Crystal, Symmetry, System, Method, Remark, Result, expt.
sulvanite-type copper tantalum sulfide, -, -, PBEsol, -, lattice constant a 5.416 Å, a = 5.504 Å (powder)
wurtzite InN, P63mc, -, PBE, -, lattice constant a 3.580 Å; unit-cell parameter c 5.788 Å, "a = 3.533, c = 5.692 Å"
Mn3Ir, P63/mmc, -, PBE, "doubtful: the run may have ended in a false, metastable or unconverged electronic or spin state", lattice constant a 5.167 Å; unit-cell parameter c 4.041 Å, -
GaAl7As4Sb4, Cm, "Sn substituting for Sb (site 4 of 4), 25% Sn", r²SCAN, -, lattice constant a 27.82 Å; unit cell dimension b 4.135 Å; unit-cell parameter c 7.284 Å; mean dopant-site bond length (CN = 4) 2.669 Å; ΔV/V (per-atom volumes) 0.116 %, -